| compound | symmetry | functional | result | measured |
|---|---|---|---|---|
| rhombohedral Ca2Hf7O16 | R-3, #148 | Boltzmann equation in r²SCAN | relative coherence contribution to the lattice thermal conductivity at 300 K (BTE, r2SCAN) 13.30 %; ratio of largest to smallest principal lattice thermal conductivity at 300 K from the phonon Boltzmann equation at the r²SCAN level 1.01; smallest principal value of the lattice thermal conductivity tensor at 300 K calculated with the r²SCAN functional 4.74 W/(m·K); mean ratio of phonon line width to phonon frequency at 300 K (DFT-BTE, r2SCAN) 2.67 %; lattice thermal conductivity (κxx + κyy + κzz)/3 at 300 K (r2SCAN, BTE) 4.75 W/(m·K) | - |
| orthorhombic Ta3O2 | Aem2, #39 | Boltzmann equation in r²SCAN | relative coherence contribution to the lattice thermal conductivity at 300 K (BTE, r2SCAN) 1.20 %; mean ratio of phonon line width to phonon frequency at 300 K (DFT-BTE, r2SCAN) 0.84 % | - |
| orthorhombic In2TiO5 | Pnma, #62 | Boltzmann equation in r²SCAN | relative coherence contribution to the lattice thermal conductivity at 300 K (BTE, r2SCAN) 15.29 %; ratio of largest to smallest principal lattice thermal conductivity at 300 K from the phonon Boltzmann equation at the r²SCAN level 1.31; lattice contribution to the thermal conductivity along the least conducting axis at 300 K, calculated by solving the BTE with the r²SCAN functional 4.49 W/(m·K); mean relative phonon linewidth at 300 K (r2SCAN) 3.5 %; lattice thermal conductivity (κxx + κyy + κzz)/3 at 300 K (r2SCAN, BTE) 5.23 W/(m·K) | - |
| Cd4BeTe5 | I-4 | Boltzmann equation in r²SCAN | relative coherence contribution to the lattice thermal conductivity at 300 K (BTE, r2SCAN) 2.24 %; ratio of largest to smallest principal lattice thermal conductivity at 300 K from the phonon Boltzmann equation at the r²SCAN level 1.16; lattice contribution to the thermal conductivity along the least conducting axis at 300 K, calculated by solving the BTE with the r²SCAN functional 3.48 W/(m·K); mean ratio of phonon line width to phonon frequency at 300 K (DFT-BTE, r2SCAN) 1.33 %; lattice thermal conductivity (κxx + κyy + κzz)/3 at 300 K (r2SCAN, BTE) 3.86 W/(m·K); mean phonon thermal conductivity κph at 300 K and 20 nm grain size calculated with the r2SCAN functional 0.846 W/(m·K) | - |
| tetragonal MgGa2Te4 | I-4, #82 | Boltzmann equation in r²SCAN+rVV10 | relative coherence contribution to the lattice thermal conductivity at 300 K (BTE, r2SCAN) 1.08 %; κ_lat anisotropy (most conductive over least conductive direction) at T = 300 K in r2SCAN with a dispersion correction 1.37; lattice thermal conductivity along the least conductive direction at 300 K (dispersion-corrected r2SCAN) 3.66 W/(m·K); average frequency-normalised phonon broadening at 300 K from r2SCAN including dispersion interactions 0.9 %; lattice thermal conductivity (κxx + κyy + κzz)/3 at 300 K (r2SCAN, BTE) 4.11 W/(m·K) | - |
| stishovite (SiO2) | P42/mnm | Boltzmann equation in r²SCAN | relative coherence contribution to the lattice thermal conductivity at 300 K (BTE, r2SCAN) 0.00 %; ratio of largest to smallest principal lattice thermal conductivity at 300 K from the phonon Boltzmann equation at the r²SCAN level 1.81; lattice contribution to the thermal conductivity along the least conducting axis at 300 K, calculated by solving the BTE with the r²SCAN functional 66.15 W/(m·K); mean ratio of phonon line width to phonon frequency at 300 K (DFT-BTE, r2SCAN) 0.50 %; lattice thermal conductivity (κxx + κyy + κzz)/3 at 300 K (r2SCAN, BTE) 83.97 W/(m·K) | thermal conductivity = 80 W/(m K) (single crystal, 295 K, time-domain thermoreflectance) |
| monoclinic CuCdGaS3 | Cm, #8 | Boltzmann equation in r²SCAN+rVV10 | relative coherence contribution to the lattice thermal conductivity at 300 K (BTE, r2SCAN) 1.00 %; ratio of largest to smallest principal lattice thermal conductivity at 300 K from the phonon Boltzmann equation at the r²SCAN level 1.41; lattice contribution to the thermal conductivity along the least conducting axis at 300 K, calculated by solving the BTE with the r²SCAN functional 5.24 W/(m·K); mean ratio of phonon line width to phonon frequency at 300 K (DFT-BTE, r2SCAN) 2.00 %; lattice thermal conductivity (κxx + κyy + κzz)/3 at 300 K (r2SCAN, BTE) 6.21 W/(m·K) | - |
| Ga4GeSb2Te | I-42m | Boltzmann equation in r²SCAN+rVV10 | relative coherence contribution to the lattice thermal conductivity at 300 K (BTE, r2SCAN) 0.82 %; κ_lat anisotropy (most conductive over least conductive direction) at T = 300 K in r2SCAN with a dispersion correction 1.14; lattice thermal conductivity along the least conductive direction at 300 K (dispersion-corrected r2SCAN) 12.33 W/(m·K); average frequency-normalised phonon broadening at 300 K from r2SCAN including dispersion interactions 0.8 %; lattice thermal conductivity (κxx + κyy + κzz)/3 at 300 K (r2SCAN, BTE) 13.46 W/(m·K) | - |
| monoclinic ordered HgGeAs0.5P1.5 | C2, #5 | Boltzmann equation in r²SCAN+rVV10 | relative coherence contribution to the lattice thermal conductivity at 300 K (BTE, r2SCAN) 2.75 %; ratio of largest to smallest principal lattice thermal conductivity at 300 K from the phonon Boltzmann equation at the r²SCAN level 1.12; lattice contribution to the thermal conductivity along the least conducting axis at 300 K, calculated by solving the BTE with the r²SCAN functional 1.83 W/(m·K); mean ratio of phonon line width to phonon frequency at 300 K (DFT-BTE, r2SCAN) 1.48 %; mean phonon thermal conductivity κph at 300 K calculated using r2SCAN with van der Waals corrections 1.97 W/(m·K) | - |
| In2SnS | I-42d | Boltzmann equation in r²SCAN+rVV10 | relative coherence contribution to the lattice thermal conductivity at 300 K (BTE, r2SCAN) 2.02 %; mean ratio of phonon line width to phonon frequency at 300 K (DFT-BTE, r2SCAN) 1.78 % | - |
| β-Al2TiO5 | Cmcm, #63 | Boltzmann equation in r²SCAN | relative coherence contribution to the lattice thermal conductivity at 300 K (BTE, r2SCAN) 7.00 %; mean ratio of phonon line width to phonon frequency at 300 K (DFT-BTE, r2SCAN) 2.40 % | - |
| orthorhombic ZnCrO4 | Cmcm, #63 | Boltzmann equation in r²SCAN | relative coherence contribution to the lattice thermal conductivity at 300 K (BTE, r2SCAN) 7.68 %; ratio of largest to smallest principal lattice thermal conductivity at 300 K from the phonon Boltzmann equation at the r²SCAN level 1.64; smallest principal value of the lattice thermal conductivity tensor at 300 K calculated with the r²SCAN functional 3.68 W/(m·K); mean ratio of phonon line width to phonon frequency at 300 K (DFT-BTE, r2SCAN) 3.08 %; lattice thermal conductivity (κxx + κyy + κzz)/3 at 300 K (r2SCAN, BTE) 4.55 W/(m·K) | - |
| Hg2Mo2O7 | P-1 | Boltzmann equation in r²SCAN | relative coherence contribution to the lattice thermal conductivity at 300 K (BTE, r2SCAN) 16.90 %; ratio of largest to smallest principal lattice thermal conductivity at 300 K from the phonon Boltzmann equation at the r²SCAN level 3.08; lattice contribution to the thermal conductivity along the least conducting axis at 300 K, calculated by solving the BTE with the r²SCAN functional 1.11 W/(m·K); mean relative phonon linewidth at 300 K (r2SCAN) 3.0 %; κl,avg at T = 300 K (r²SCAN) 2.1 W/(m·K) | - |
| monoclinic TmCuMo2O8 | C2/c, #15 | Boltzmann equation in r²SCAN | relative coherence contribution to the lattice thermal conductivity at 300 K (BTE, r2SCAN) 17.69 %; ratio of largest to smallest principal lattice thermal conductivity at 300 K from the phonon Boltzmann equation at the r²SCAN level 2.13; lattice contribution to the thermal conductivity along the least conducting axis at 300 K, calculated by solving the BTE with the r²SCAN functional 1.65 W/(m·K); mean ratio of phonon line width to phonon frequency at 300 K (DFT-BTE, r2SCAN) 2.95 %; κl,avg at T = 300 K (r²SCAN) 2.5 W/(m·K) | - |
| zinc-blende AlP | F-43m | Boltzmann equation in r²SCAN | relative coherence contribution to the lattice thermal conductivity at 300 K (BTE, r2SCAN) 0.00 %; ratio of largest to smallest principal lattice thermal conductivity at 300 K from the phonon Boltzmann equation at the r²SCAN level 1.00; lattice contribution to the thermal conductivity along the least conducting axis at 300 K, calculated by solving the BTE with the r²SCAN functional 106.58 W/(m·K); mean ratio of phonon line width to phonon frequency at 300 K (DFT-BTE, r2SCAN) 0.30 %; κl,avg at T = 300 K (r²SCAN) 106.58 W/(m·K) | thermal conductivity = 0.9 W/(cm K) (300 K) |
| tetragonal AgCuInGaTe4 | I-4, #82 | Boltzmann equation in r²SCAN+rVV10 | relative coherence contribution to the lattice thermal conductivity at 300 K (BTE, r2SCAN) 2.39 %; ratio of largest to smallest principal lattice thermal conductivity at 300 K from the phonon Boltzmann equation at the r²SCAN level 1.08; lattice contribution to the thermal conductivity along the least conducting axis at 300 K, calculated by solving the BTE with the r²SCAN functional 3.34 W/(m·K); average frequency-normalised phonon broadening at 300 K from r2SCAN including dispersion interactions 2.0 %; lattice thermal conductivity (κxx + κyy + κzz)/3 at 300 K (r2SCAN, BTE) 3.51 W/(m·K) | - |
| Li2SiSe3 | Cmc21 | Boltzmann equation in r²SCAN | relative coherence contribution to the lattice thermal conductivity at 300 K (BTE, r2SCAN) 3.28 %; ratio of largest to smallest principal lattice thermal conductivity at 300 K from the phonon Boltzmann equation at the r²SCAN level 1.48; lattice contribution to the thermal conductivity along the least conducting axis at 300 K, calculated by solving the BTE with the r²SCAN functional 2.74 W/(m·K); mean ratio of phonon line width to phonon frequency at 300 K (DFT-BTE, r2SCAN) 2.16 %; lattice thermal conductivity (κxx + κyy + κzz)/3 at 300 K (r2SCAN, BTE) 3.38 W/(m·K) | - |
| Ge2Te3 | P-31m | Boltzmann equation in r²SCAN+rVV10 | relative coherence contribution to the lattice thermal conductivity at 300 K (BTE, r2SCAN) 6.13 %; average frequency-normalised phonon broadening at 300 K from r2SCAN including dispersion interactions 2.6 % | - |
| kesterite AgCuZnSnSe4 | - | Boltzmann equation in r²SCAN | relative coherence contribution to the lattice thermal conductivity at 300 K (BTE, r2SCAN) 4.97 %; ratio of largest to smallest principal lattice thermal conductivity at 300 K from the phonon Boltzmann equation at the r²SCAN level 1.02; lattice contribution to the thermal conductivity along the least conducting axis at 300 K, calculated by solving the BTE with the r²SCAN functional 2.14 W/(m·K); mean ratio of phonon line width to phonon frequency at 300 K (DFT-BTE, r2SCAN) 4.78 %; κl,avg at T = 300 K (r²SCAN) 2.2 W/(m·K) | - |
| CdI2-type MgBr2 | - | Boltzmann equation in r²SCAN+rVV10 | relative coherence contribution to the lattice thermal conductivity at 300 K (BTE, r2SCAN) 2.00 %; ratio of largest to smallest principal lattice thermal conductivity at 300 K from the phonon Boltzmann equation at the r²SCAN level 6.45; lattice contribution to the thermal conductivity along the least conducting axis at 300 K, calculated by solving the BTE with the r²SCAN functional 0.96 W/(m·K); mean ratio of phonon line width to phonon frequency at 300 K (DFT-BTE, r2SCAN) 4.20 %; lattice thermal conductivity (κxx + κyy + κzz)/3 at 300 K (r2SCAN, BTE) 4.44 W/(m·K) | - |
| BaCdAsF | P4/nmm | Boltzmann equation in r²SCAN+rVV10 | relative coherence contribution to the lattice thermal conductivity at 300 K (BTE, r2SCAN) 2.78 %; ratio of largest to smallest principal lattice thermal conductivity at 300 K from the phonon Boltzmann equation at the r²SCAN level 1.60; lattice contribution to the thermal conductivity along the least conducting axis at 300 K, calculated by solving the BTE with the r²SCAN functional 2.56 W/(m·K); mean ratio of phonon line width to phonon frequency at 300 K (DFT-BTE, r2SCAN) 2.32 %; mean phonon thermal conductivity κph at 300 K calculated using r2SCAN with van der Waals corrections 3.6 W/(m·K) | - |
| cubic ordered Zr0.75Ti0.25O2 | P-43m, #215 | Boltzmann equation in r²SCAN | relative coherence contribution to the lattice thermal conductivity at 300 K (BTE, r2SCAN) 15.17 %; ratio of largest to smallest principal lattice thermal conductivity at 300 K from the phonon Boltzmann equation at the r²SCAN level 1.00; lattice contribution to the thermal conductivity along the least conducting axis at 300 K, calculated by solving the BTE with the r²SCAN functional 4.95 W/(m·K); mean ratio of phonon line width to phonon frequency at 300 K (DFT-BTE, r2SCAN) 3.32 %; lattice thermal conductivity (κxx + κyy + κzz)/3 at 300 K (r2SCAN, BTE) 4.95 W/(m·K); mean phonon thermal conductivity κph at 300 K and 20 nm grain size calculated with the r2SCAN functional 3.27 W/(m·K) | - |
| trigonal HgGeTeO6 | P312, #149 | Boltzmann equation in r²SCAN | relative coherence contribution to the lattice thermal conductivity at 300 K (BTE, r2SCAN) 3.45 %; ratio of largest to smallest principal lattice thermal conductivity at 300 K from the phonon Boltzmann equation at the r²SCAN level 2.25; lattice contribution to the thermal conductivity along the least conducting axis at 300 K, calculated by solving the BTE with the r²SCAN functional 3.42 W/(m·K); mean ratio of phonon line width to phonon frequency at 300 K (DFT-BTE, r2SCAN) 1.26 %; κl,avg at T = 300 K (r²SCAN) 6.3 W/(m·K) | - |
| tetragonal SrZnAsF | P4/nmm, #129 | Boltzmann equation in r²SCAN | relative coherence contribution to the lattice thermal conductivity at 300 K (BTE, r2SCAN) 3.77 %; ratio of largest to smallest principal lattice thermal conductivity at 300 K from the phonon Boltzmann equation at the r²SCAN level 1.64; lattice contribution to the thermal conductivity along the least conducting axis at 300 K, calculated by solving the BTE with the r²SCAN functional 2.96 W/(m·K); mean ratio of phonon line width to phonon frequency at 300 K (DFT-BTE, r2SCAN) 2.19 %; lattice thermal conductivity (κxx + κyy + κzz)/3 at 300 K (r2SCAN, BTE) 4.23 W/(m·K); mean phonon thermal conductivity κph at 300 K and 20 nm grain size calculated with the r2SCAN functional 2.08 W/(m·K) | - |